Simulation summary

CuNiGaAl [P4mm] by DFT-HSE06 (remark: without LO-TO splitting) -> top optical phonon 318 cm-1
ordered CaGa0.5Al0.5 [R3m], lattice parameters set to Ba2GaAl values by r2SCAN+D3(BJ) (remark: doubtful: differences from other cells or methods may come from unequal k-meshes, smearings or other settings; without LO-TO splitting) -> top optical phonon 301 cm-1
SnHgS2 [P3m1], ε = +1.5% along [11-20], all other strain components zero by DFT-PBEsol (remark: doubtful: it relaxed to a cell whose proportions differ from the given one's by over 8%; without LO-TO splitting) -> top optical phonon 337 cm-1
Gd2Mn2Si5Ge [Amm2] by PET-OMat-S (machine-learned potential) (remark: without LO-TO splitting) -> top optical phonon 433 cm-1
TaNbCo3Ni [R3m] by SevenNet-l3i5 (machine-learned potential) (remark: without LO-TO splitting) -> top optical phonon 364 cm-1
ordered HgS0.75Se0.25 [I4/mmm] by DFT-PBEsol (remark: without LO-TO splitting) -> top optical phonon 242 cm-1
LiAgSe [P63/mmc] by PET-MAD-S 1.6 (machine-learned potential) (remark: without LO-TO splitting) -> top optical phonon 292 cm-1
CdAlPS [R3m] by MACE-MPA-0+D3(BJ) (machine-learned potential) (remark: without LO-TO splitting) -> top optical phonon 402 cm-1
Sc2Pb [P63/mmc], lattice parameters set to Sc2Sn values by SevenNet-l3i5 (machine-learned potential) (remark: without LO-TO splitting) -> top optical phonon 207 cm-1
ordered TiS1.25Te0.75 [P3m1], lattice parameters set to Sn4S5Te3 values by rVV10 (remark: without LO-TO splitting) -> top optical phonon 281 cm-1
monoclinic Ga2S3 [Cc], at 8 GPa by DFT-r2SCAN (remark: without LO-TO splitting) -> top optical phonon 432 cm-1; vs experiment: Ga2S3 (Cc) at ambient pressure: highest zone-centre phonon 407 cm⁻¹ (powder, Raman scattering)
ZrCl4 [I-42m] by PET-OMAD-S+D3(BJ) (machine-learned potential) (remark: without LO-TO splitting) -> top optical phonon 406 cm-1
GaPS2Se2 [P1] by DFT-PBEsol (remark: without LO-TO splitting) -> top optical phonon 514 cm-1
WO3 [P21/c], +3.6% shear strain between [001] and [010] by DFT-r2SCAN (remark: without LO-TO splitting) -> top optical phonon 1071 cm-1
Ca2MgNBi [P4/mmm] by PET-OMat-S (machine-learned potential) (remark: without LO-TO splitting) -> top optical phonon 398 cm-1
Mo4MgGeC2 [P-6m2] by PET-MAD-S 1.6 (machine-learned potential) (remark: without LO-TO splitting) -> top optical phonon 573 cm-1
InGa3P3Sb [R3m], lattice parameters set to InAl3P3Sb values by DFT-r2SCAN (remark: without LO-TO splitting) -> top optical phonon 362 cm-1
HfRuFe4 [F-43m] by DFT-r2SCAN (remark: without LO-TO splitting) -> top optical phonon 410 cm-1
KAgC2 [P4/mmm] by DFT-PBEsol (remark: without LO-TO splitting) -> top optical phonon 1981 cm-1; vs experiment: highest zone-centre phonon 1963 cm⁻¹ (Raman)
TiSn2O6 [P-31m], on the lattice of ZrSn2O6 by DFT-PBEsol (remark: without LO-TO splitting) -> top optical phonon 611 cm-1
MnCo [Pmma], pressurized to 8 GPa by DFT-r2SCAN (remark: without LO-TO splitting) -> top optical phonon 341 cm-1
Ag8Al [I4/mmm], +3% biaxial strain in (110), no Poisson relaxation by SevenNet-l3i5 (machine-learned potential) (remark: without LO-TO splitting) -> top optical phonon 148 cm-1
TaVAl [Imma] by DFT-PBEsol (remark: without LO-TO splitting) -> top optical phonon 530 cm-1
BaSeI [Immm] by DFT-r2SCAN (remark: without LO-TO splitting) -> top optical phonon 279 cm-1
ScO2 [C2/m], [100] axis strained uniaxially by -1.5% by BLYP (remark: without LO-TO splitting) -> top optical phonon 848 cm-1
HgZn4SSe4 [R3m], +1% biaxial strain in the (10-10) plane by Stillinger-Weber (force field) (remark: without LO-TO splitting) -> top optical phonon 428 cm-1
CdAs2 [I4122], -4.5% (110) biaxial strain by DFT-HSE06 (remark: without LO-TO splitting) -> top optical phonon 276 cm-1
LaInCu2O4 [P-3m1] by DFT-PBEsol (remark: without LO-TO splitting) -> top optical phonon 704 cm-1
Sr2F2ClBr [P4mm] by PET-MAD-S 1.6 (machine-learned potential) (remark: without LO-TO splitting) -> top optical phonon 306 cm-1
LaBi2O4Br [P4/mmm], [100] axis strained uniaxially by -0.8% by r2SCAN+D3(BJ)-ATM (remark: without LO-TO splitting) -> top optical phonon 518 cm-1
AlP [P42/mnm] by DFT (LDA) (remark: without LO-TO splitting) -> top optical phonon 467 cm-1
Zn2Hg2SeS3 [P1] by DFT-PBEsol (remark: without LO-TO splitting) -> top optical phonon 326 cm-1